At the DFT-r2SCAN level, the (111) surface of Pd6ZnBi in P4/mmm shows a work function of 4.6 eV.

According to DFT-r2SCAN, AgThNSe in P4/nmm has a shear modulus of 42 GPa and a Young's modulus of 108 GPa.

According to DFT-r2SCAN, the (310) surface of CuNi2O4 in Fd-3m has a surface energy of 1.3 J/m².

According to DFT-r2SCAN, KCoIr<sub>2</sub>Te<sub>8</sub> in P-1 has a density of 7.12 g/cm³, an energy above competing phases of 47 meV/atom and a cohesive energy of 3.52 eV/atom.

At the r2SCAN+U level, CaTi4O8 in P-1 shows a volume of 13 Å³ per atom.

According to DFT-PBEsol, Fe<sub>3</sub>Te in P4/nmm has a bulk modulus of 47 GPa.

As measured, Rb2SiO3 (P21/c) has a volume of 19.01 Å³/atom (diffraction). At the DFT-r2SCAN level, Rb2SiO3 in Cmcm shows a volume of 18 Å³ per atom.

According to HSE06+D3, 1T-HfS<sub>2</sub> in P-3m1 has a volume of 21 Å³ per atom.

At the r2SCAN+rVV10, without spin-orbit coupling, at 300 K level, ZrSeS in P3m1 shows a density-of-states mass of the electrons of 2.05 mₑ and a density-of-states mass of the holes of 1.60 mₑ.

According to DFT-r2SCAN, Li<sub>5</sub>Sr<sub>2</sub>Mg<sub>2</sub>O<sub>2</sub>F<sub>9</sub> in P4mm has an energy of formation of -3.4 eV per atom.

At the DFT-r2SCAN level, the (010) surface of TiSn9O20 in C2/m shows a surface energy of 1.3 J/m².

According to r2SCAN+U, BaCu2O4 in P4/mnc has a density of 4.95 g/cm³.

At the perturbation theory (r2SCAN) level, Ge<sub>2</sub>SeS in Pmc2<sub>1</sub> (temperature: 900, bands: hse06, carriers: electrons, doping: 19) shows an electronic permittivity, as AMSET was given it of 11.8.

At the DFT-HSE06 level, KNaZnIn2O5 in P3m1 shows a theoretical least direct gap of 3.00 eV.

According to MPB, on r2SCAN with the gap of HSE06, MgZn<sub>4</sub>Be<sub>3</sub>Te<sub>8</sub> in P1 has a least pitch of two waveguides at 633 nm of 614 nm.

At the DFT-r2SCAN level, K<sub>3</sub>In<sub>3</sub>Si<sub>20</sub> in Pm-3n shows a shear modulus of 45 GPa and a Young's modulus of 111 GPa.

According to r2SCAN+rVV10, RhTa<sub>13</sub>O<sub>34</sub> in P-1 has a density of 8.84 g/cm³, an energy above competing phases of 13 meV/atom and a cohesive energy of 7.40 eV/atom.

At the r2SCAN+rVV10 level, AgScS<sub>2</sub> in Fd-3m shows a shear modulus of 27 GPa and a Young's modulus of 74 GPa.

According to DFT-r2SCAN, BaMgPt<sub>2</sub>O<sub>6</sub> in Pnma has a volume of 13 Å³ per atom.

At the strained cells' levels (r2SCAN, without spin-orbit coupling) level, NaAlSn4Ge in P1 (temperature: 900, bands: hse06, carriers: holes, doping: 19) shows a holes' deformation potential of 2.1 eV.

According to r2SCAN+rVV10, W<sub>2</sub>P<sub>4</sub>TeSe<sub>3</sub> in Pm has a bulk modulus of 39 GPa.

According to r2SCAN+rVV10, K<sub>4</sub>CaI<sub>6</sub> in R-3c has a volume of 41 Å³ per atom.

According to r2SCAN+U with the gap of HSE06, with independent particles, Cu<sub>2</sub>ZnTi<sub>2</sub>Ta<sub>2</sub>O<sub>12</sub> in Pnn2 has a film's extinction coefficient k at 193 nm of 1.15 and a film's refractive index n at 193 nm of 2.25.

At the DFT-r2SCAN level, ThBeB<sub>3</sub> in P4/mbm shows a net moment of 0.0 μB per atom.

At the r2SCANh level, TiGeO<sub>3</sub> in R-3 shows an electronic permittivity of 4.90, a lowest optical vibration at Γ of 44 cm⁻¹ and a highest vibration at Γ, with the longitudinal shift of 754 cm⁻¹.

At the DFT-HSE06 level, TlAgBi<sub>2</sub>SnSe<sub>2</sub>S<sub>3</sub> in R3m shows a theoretical least direct gap of 0.37 eV.

According to TASK, hexagonal diamond Si in P63/mmc has a theoretical excess of the least direct gap over the band gap in TASK of 0.95 eV.

At the DFT-HSE06 level, CaO<sub>2</sub> in P3<sub>1</sub>21 shows a theoretical band gap of 5.4 eV.

According to DFT-r2SCAN, NaLaSn2(P2Se6)(P2S6) in P1 has a net moment of 0.0 μB per atom.

At the DFT-HSE06 level, NaTl<sub>2</sub>AgMo<sub>9</sub>Se<sub>11</sub> in P-1 shows a volume of 22 Å³ per atom.

At the DFT-r2SCAN level, the (0001) CdGe<sub>2</sub>Se<sub>2</sub> surface in P-3m1 shows a surface energy of 0.4 J/m².

According to DFT-r2SCAN, BaPbAl4O8 in Pm has a density of 4.76 g/cm³, an energy above competing phases of 19 meV/atom and a cohesive energy of 6.01 eV/atom.